Computed values

| Formula | Space group | System | Functional | Remark | Result | lab value |
|---|---|---|---|---|---|---|
| Na3AsTe3 | P213 | - | HSE | - | calculated minimum vertical gap between the valence and conduction bands 2.02 eV | - |
| SnSeS | F-43m | - | r2SCAN+rVV10 | - | volumetric mass density 5.11 g/cc; formation energy with respect to competing phases 7 meV atom⁻¹; E_coh per atom 3.56 eV/atom | - |
| LiC2 | P6/mmm | - | r²SCAN | - | volumetric mass density 2.57 g/cc; formation energy with respect to competing phases 215 meV atom⁻¹; E_coh per atom 5.45 eV/atom; DOS at the Fermi level 0.07 per eV per atom | - |
| Rh3In5GaTe | Fmm2 | (100) surface plane | r²SCAN | on (100), C next to Rh, O to Ga and In | dissociative adsorption barrier of gas-phase CO2 (r2SCAN) 0.43 eV; DFT-r2SCAN reaction barrier for CO2 dissociation from the adsorbed molecular precursor 0.69 eV; CO2 dissociation TS energy (r2SCAN) 0.43 eV; r2SCAN final-state (FS) energy of CO2 split into neighbouring adsorbates -0.65 eV | - |
| α-tungsten trioxide | P4/nmm | - | r²SCAN | - | average volume per atom 13.9 Å³/atom | volume 13.83 Å³/atom (diffraction) |
| CaNd4Sb4Te | I4/mmm | - | r²SCAN | 4f moments left out | magnetic moment 0.00 Bohr magnetons per atom | - |
| kesterite AgCuZnSnSe4 | - | - | r2SCAN+rVV10 | - | shear elastic modulus 20 GPa; modulus of elasticity in tension 54 GPa | - |
| Pb2AcBr2F5 | C2/m | - | r2SCAN+rVV10 | - | shear elastic modulus 23 GPa; modulus of elasticity in tension 60 GPa | - |
| Cu3MoAsSe3 | Cmc21 | - | HSE | - | calculated energy band gap 1.24 eV | - |
| Ho2ScIr2Si3 | Cmcm | - | r²SCAN | - | average volume per atom 18.1 Å³/atom | - |
| NiRhAs | P4/nmm | - | r²SCAN | - | heat of formation -0.43 eV/atom | - |
| Ba3Fe2O5Br2 | I213 | - | r2SCAN+U+rVV10 | - | heat of formation -2.45 eV/atom | - |
| Co5Al3Ge2 | R-3m | - | r²SCAN | - | heat of formation -0.31 eV/atom | - |
| Sr3Bi4O9 | P21/m | - | r2SCAN+rVV10 | - | volumetric mass density 7.08 g/cc; formation energy with respect to competing phases 28 meV atom⁻¹; E_coh per atom 4.63 eV/atom | - |
| HgIn4Te2Se | P2/m | - | r2SCAN+rVV10 | - | volumetric mass density 7.46 g/cc; formation energy with respect to competing phases 48 meV atom⁻¹; E_coh per atom 2.72 eV/atom; DOS at the Fermi level 0.37 per eV per atom | - |
| Sc3Zr4Ir4Cu3Sn3Sb4 | C2 | (010) surface plane | r²SCAN | may be polar | surface energy σ 1.75 J/m² | - |